{"formula": "CdInAlTe4", "sg": "I-4", "xc": "HSE06", "theoretical E_g [eV]": 2.0}
{"formula": "Sn2SeCl2", "sg": "P-3m1", "xc": "r2SCAN+rVV10", "theoretical E_g [eV]": 1.2}
{"formula": "cesium lead bromide", "sg": "P-1", "xc": "HSE06", "theoretical E_g [eV]": 4.0}
{"formula": "PbSO3", "sg": "Pnma", "xc": "r2SCAN+rVV10", "theoretical E_g [eV]": 4.2}
{"formula": "Si4BC4S", "sg": "P3m1", "case": "start: r²SCAN", "xc": "GW (G0W0@r2SCAN)", "theoretical E_g [eV]": 2.3}
{"formula": "B19 MgCd", "xc": "r2SCANh", "theoretical E_g [eV]": 0.0}
{"formula": "vanadium pentoxide", "sg": "I41", "xc": "HSE06", "theoretical E_g [eV]": 4.4, "measured": "V2O5 (Pmmn): band gap 2.06 eV (powder, diffuse reflectance)"}
{"formula": "KBa2LaS4", "sg": "Cmmm", "xc": "HSE06", "theoretical E_g [eV]": 3.2}
{"formula": "RbSn2Cl5", "sg": "I4/mcm", "xc": "HSE06", "theoretical E_g [eV]": 3.8}
{"formula": "scandium bromide", "sg": "R-3", "xc": "PBE", "theoretical E_g [eV]": 3.1}
{"formula": "KAs2", "sg": "C2/m", "xc": "r2SCAN+rVV10", "theoretical E_g [eV]": 0.8}
{"formula": "SrPa2O6", "sg": "C2/m", "xc": "r2SCAN", "theoretical E_g [eV]": 3.5}